Computed values

TaIr<sub>3</sub>Mg<sub>2</sub> (P4/mmm), at 5 GPa
functional: DFT-HSE06
atomic volume: 14.9 Å3/atom

Rb<sub>2</sub>SrSn<sub>2</sub>Te<sub>4</sub> (C2/m)
functional: DFT-r2SCAN
atomic volume: 39.2 Å3/atom

CaPdSb (P6<sub>3</sub>/mmc)
functional: DFT-r2SCAN
atomic volume: 24.5 Å3/atom

TaRhAuZn (I-4m2)
functional: DFT-PBEsol
atomic volume: 15.1 Å3/atom

PbGeTeO<sub>6</sub> (P312)
functional: DFT-HSE06
atomic volume: 13.7 Å3/atom

Zr<sub>8</sub>SiC<sub>3</sub> (R-3m), at 4 GPa
functional: DFT-PBEsol
atomic volume: 17.7 Å3/atom

Nb<sub>4</sub>MnCrB<sub>4</sub> (P4/m)
functional: DFT-r2SCAN
atomic volume: 11.3 Å3/atom

Ba<sub>4</sub>AgAu<sub>2</sub>Bi (R3m), ordered, space group R3m, 75% unlike pairs
functional: DFT-PBEsol
atomic volume: 32.7 Å3/atom

chalcopyrite CuAlSe<sub>2</sub>, biaxially strained by -1.5% in the (100) plane
functional: DFT-HSE06
atomic volume: 21.6 Å3/atom
experiment: unstrained CuAlSe2 (I-42d): volume = 21.54 Å³/atom (diffraction)

Pb2Sn2STe3 (P4/mmm)
functional: DFT-r2SCAN
atomic volume: 31.9 Å3/atom

BaSrSc<sub>4</sub>O<sub>8</sub> (P-31m)
functional: rigid-ion Morse (force field)
atomic volume: 17.4 Å3/atom

C18H16S2 (P21/c), at 3 GPa
functional: HSE06+D3(BJ)
remark: doubtful: the cell isn't fully relaxed
atomic volume: 8.4 Å3/atom
experiment: C18H16S2 (P21/c) at ambient pressure: volume = 10.58 Å³/atom (300 K, diffraction)